Calculated properties

Crystal & Space group & System & Method & Remark & Result & experiment \\
\hline
TaS2 & - & sheet, two layers, parallel, S over a hollow & DFT-LDA & - & work function Φ 6.27 eV & - \\
C & - & sheet, two layers, parallel, C over C & rev-vdW-DF2 & doubtful & work function Φ 4.43 eV & - \\
Pb2MnSe2Te & P3m1 & - & HSE & - & calculated band gap 0.46 eV & - \\
LuTlPI & - & sheet, two layers, parallel, Tl over Lu & rev-vdW-DF2 & doubtful & electron affinity χ 4.10 eV & - \\
Bi2O2Te & I4/mmm & - & GGA-PBE & - & DOS within ~0.4 eV of EF 0.063 states/eV per atom & - \\
TiSe2 & - & isolated sheet, parallel-stacked bilayer, Se on top of Se & PBE+D3(BJ) & - & DOS within ~0.2 eV of EF 0.289 states/eV per atom; adhesion energy between the two layers 0.352 J/m2 & - \\
ordered W0.5Mo0.5Se2 & P-6m2 & - & PBE+D3(BJ) & - & ρ 8.325 g/cm3; mean nearest-neighbor separation 2.532 Å; cell length a 3.279 Å; length of lattice vector c 12.76 Å; average nearest-neighbor distance around Se (CN = 3) 2.532 Å & - \\
ordered Cs0.5Rb0.5Br & P4/mmm & 1/1 superlattice & GGA-PBE & - & volume 39.6 Å³ per atom & - \\
SbGaSe2S & - & isolated sheet, parallel-stacked bilayer, Se on top of Se & PBE+D3(BJ) & - & adhesion energy between the two layers 0.357 J/m2 & - \\
Cs2Na2TeS & P21/m & 2/2 superlattice & GGA-PBE & - & isotropic shear modulus μ (Hill approximation) 8.28 GPa; Young's modulus E in the Hill approximation 21.21 GPa; Poisson's ratio (Voigt–Reuss–Hill average) 0.281; longitudinal sound speed in the polycrystalline material 2.747 km s⁻¹; transverse elastic wave velocity in the polycrystal 1.515 km s⁻¹; Debye temperature from elastic constants 152.0 K & - \\
ordered Hf0.5Ti0.5O2 & P-4m2 & - & GLLB-SC & doubtful & directionally averaged hole effective mass (harmonic mean) 1.861 m0 & - \\
OsAsP & P2/m & 1/1 superlattice & DFT-LDA & - & electron band mass 0.79 m0 & - \\
VTe2 & - & isolated sheet, double layer, interlayer rotation 180°, Te–Te eclipsed across the interface & rev-vdW-DF2 & - & electron affinity χ 5.18 eV & - \\
MoSe2 & - & isolated sheet, bilayer, one layer rotated by 180°, Se at the hollow site & rev-vdW-DF2 & doubtful & adhesion energy between the two layers 0.326 J/m2 & - \\
Mn2Cd2AsPI2 & P3m1 & 2/2 superlattice & DFT-LDA & doubtful: differences from other cells or methods may come from unequal k-meshes, smearings or other settings & net magnetic moment μ 0.99 μB/atom & - \\
ordered Cd0.25Mg0.75S & Cm & - & GGA-PBEsol & - & E_f -1.22 eV/atom & - \\
InGaSe2 & - & sheet, two layers, turned 180°, Se over In & PBE+D3(BJ) & doubtful & ionisation energy 5.76 eV & - \\
Sr2TiSnO6 & Fm-3m & 1/1 superlattice & r2SCANh & - & calculated band gap 4.35 eV & - \\
Rb4KNaAu2O2 & P4/mmm & 1/1 superlattice & GGA-PBEsol & - & electron band mass 0.33 m0 & - \\
Bi2FeRuO6 & R3 & 1/1 superlattice & HSE & doubtful & calculated band gap 0.00 eV & - \\
PdPtBiSn & P3m1 & 1 + 1 superlattice & PET-OMAD-S (machine-learned potential) & - & isotropic shear modulus μ (Hill approximation) 32.43 GPa; Young's modulus E in the Hill approximation 88.76 GPa; frequency of the highest optical mode at Γ in the computed cell 195.0 cm^-1 & - \\
BiSbSTe2 & - & isolated sheet, parallel-stacked bilayer, Te on top of Te & r2SCAN+rVV10 & - & calculated Eg (direct) 0.753 eV & - \\
ordered Hf0.25Zr0.75N & Cmmm & - & BLYP & - & calculated band gap 0.00 eV & - \\
BiSbTe3 & - & sheet & r2SCAN+D3(BJ) & doubtful: it includes the strain energy of another functional's geometry & E_f -0.13 eV/atom & - \\
Ni2Pt2GeSi3 & Pm & 2/2 superlattice & r²SCAN & - & calculated band gap 0.00 eV & - \\
ordered AlAs0.5P0.5 & P3m1 & 1/1 superlattice & r²SCAN & - & volume 21.7 Å³ per atom & - \\
AlN & - & - & PET-MAD-S 1.6 (machine-learned potential) & - & volume 10.4 Å³ per atom & volume = 10.43 Å³/atom (diffraction) \\
V2SSeTe2 & P3m1 & - & PBE+D3(BJ) & - & volume 20.8 Å³ per atom & - \\
YTaO4 & I-4m2 & - & MACE-MPA-0 (machine-learned potential) & - & frequency of the highest optical mode at Γ in the computed cell 671.3 cm^-1 & - \\
CuRuRhNiAl4 & Pm & 2/2 superlattice & PET-OMat-S (machine-learned potential) & - & isotropic shear modulus μ (Hill approximation) 73.39 GPa; Young's modulus E in the Hill approximation 191.3 GPa; Poisson's ratio (Voigt–Reuss–Hill average) 0.303; longitudinal sound speed in the polycrystalline material 6.152 km s⁻¹; transverse elastic wave velocity in the polycrystal 3.270 km s⁻¹; Debye temperature from elastic constants 461.1 K & - \\
NiPtPd2Si4 & Pm & 1/1 superlattice & LDA (VWN) & - & DOS within ~0.4 eV of EF 0.284 states/eV per atom & - \\
NaLiTeSe & P3m1 & 4 + 4 superlattice & GGA-PBEsol & - & E_f -0.72 eV/atom & - \\